DFT results

crystal  space group  system  functional  remark  result  measured
ordered Sn0.25Ge0.75S  Pm, no. 6  -  DFT-LDA  -  hole mass (harmonic mean over directions) 0.431 m_e  -
Al5P4Bi  I-4, no. 82  -  DFT (PBEsol)  -  formation energy -0.4 eV per atom  -
cubic perovskite GeTiO3  -  -  r2SCAN meta-GGA  -  mean electron effective mass 0.29 electron masses  -
Sn5Ge3  Cm  -  r2SCAN meta-GGA  -  density of states within about 0.2 eV of the Fermi level 0.035 states/eV per atom  -
AgAl4  P-6m2, no. 187  -2% (11-20) biaxial strain  DFT (PBEsol)  -  density of states within about 0.2 eV of the Fermi level 0.376 states/eV per atom; energy relative to the unstrained cell 6.755 meV/atom; mean in-plane stress, positive in tension -3.190 GPa  -
CaBrCl  P2/m  -2.4% biaxial strain in the (001) plane  rSCAN  doubtful  hole mass (harmonic mean over directions) 1.608 m_e  -
Sr3HfTi2O9  Cmmm  +2% biaxial strain in the (001) plane  DFT (PBEsol)  -  hole mass (harmonic mean over directions) 1.299 m_e; mean in-plane stress, positive in tension 7.114 GPa  -
theta-Al2O3  C2/m  +2% uniaxial strain along [001]  PET-OMAD-S (machine-learned potential)  -  energy relative to the unstrained cell 3.041 meV/atom; uniaxial stress, positive in tension 5.352 GPa  -
MgCd2ZnSe4  Amm2  -  DFT (PBEsol)  -  volume 26 Å³ per atom  -
rock-salt lithium chloride  Fm-3m, no. 225  -  SCAN  -  volume 17 Å³ per atom  volume 17.00 Å³/atom (diffraction)
Ba2ZrTiO6  P4/mmm, no. 123  16 GPa  DFT (PBEsol)  -  volume 13 Å³ per atom  -
VNbN2  P63/mmc, no. 194  -  AM05  doubtful: it includes the strain energy of another functional's geometry  formation energy -1.2 eV per atom  -
LuBa2Cu3O6  P4/mmm, no. 123  +2.4% axial strain in the [001] direction  r2SCAN meta-GGA  -  calculated band gap 0.0 eV  -
ordered W0.5Mo0.5S2  P-6m2, no. 187  -  PBE+D3(BJ)  without LO-TO splitting  highest zone-center phonon frequency 468 cm⁻¹  -
Ca2AsCl  P3m1, no. 156  +1.5% (0001) biaxial strain  PBE+D3  -  energy relative to the unstrained cell 2.841 meV/atom; mean in-plane stress, positive in tension 0.995 GPa  -
Ti2HfCN2  P3m1, no. 156  -  PET-OMat-S (machine-learned potential)  -  lowest optical phonon at the zone centre (negative if imaginary) 132.1 cm⁻¹  -
Mg7La  P4/mmm, no. 123  -2% (001) biaxial strain  SevenNet-l3i5 (machine-learned potential)  -  energy relative to the unstrained cell 1.063 meV/atom; mean in-plane stress, positive in tension -0.344 GPa  -
tin antimonide  Fm-3m, no. 225  in the SnAs lattice  DFT (PBE)  -  density of states within about 0.2 eV of the Fermi level 0.343 states/eV per atom; mean Fermi velocity 15.54 10⁵ m/s; shear modulus (Hill average) 32.63 GPa; Young's modulus (Hill average) 89.74 GPa; elastic constant C11 260.7 GPa; elastic constant C12 49.14 GPa  -
CaHgGeSb2  P-6m2, no. 187  -  r2SCAN+rVV10  doubtful: it includes the strain energy of another functional's geometry  formation energy -0.2 eV per atom  -
HfZrTiSiO8  I-4m2, no. 119  -  DFT (PBEsol)  -  calculated smallest direct gap 3.596 eV  -
Ag2Mn2O3  P43212  -  PBE+U  -  net magnetic moment 0.0 μB per atom  -
HfZr2TiN4  Cmmm, no. 65  -  DFT (PBE)  -  volume 11 Å³ per atom  -
aluminum nitride  -  +2.4% axial strain in the [11-20] direction  GW (G0W0@LDA)  -  calculated band gap 5.6 eV  unstrained AlN (P63mc): band gap 6.23 eV (300 K)
Zn4SnSe5  I4/mmm  -  PET-OMat-S (machine-learned potential)  without LO-TO splitting  highest zone-center phonon frequency 173 cm⁻¹  -